First-principles data

r2SCAN predicts that vacancy-ordered double perovskite Cs$_{2}$TeI$_{6}$ has a volume of 46.8 Å³/atom.

PET-OMat-S (machine-learned potential) predicts that TbPtC$_{2}$ (Amm2, orthorhombic) has a volume of 13.9 Å³/atom.

r2SCAN predicts that Pd$_{4}$CuNiIn$_{6}$ (I4/mmm, tetragonal) has a volume of 16.9 Å³/atom.

r2SCAN+SOC gives Na$_{3}$VTe$_{4}$ (P$\bar{4}$3m, cubic) a volume of 53.5 Å³/atom.

r2SCAN predicts that Sc$_{8}$ZrP$_{6}$ (R$\bar{3}$, rhombohedral) (pressurized to 1.5 GPa) has a volume of 20.2 Å³/atom.

PBEsol+SOC gives bcc Sb a volume of 26.0 Å³/atom. As measured, Sb (R-3m) has a volume of 30.20 Å³/atom (diffraction).

PBEsol predicts that CoPd (P4/mmm) has a volume of 12.7 Å³/atom.

PBEsol predicts that HgAsSb (P4/nmm, tetragonal) has a volume of 24.3 Å³/atom.

rev-vdW-DF2 predicts that SnGeSe$_{2}$ (P2$_{1}$/c, monoclinic) has a volume of 25.4 Å³/atom.

SCAN+rVV10 gives Sc5AgAu4 (P4/mmm) a volume of 18.9 Å³/atom.

r2SCAN predicts that Ni$_{3}$AgCuGa$_{3}$ (Pmm2, orthorhombic) has a volume of 13.0 Å³/atom.

r2SCAN gives NbV$_{3}$CN$_{3}$ (P3m1, trigonal) a volume of 9.6 Å³/atom.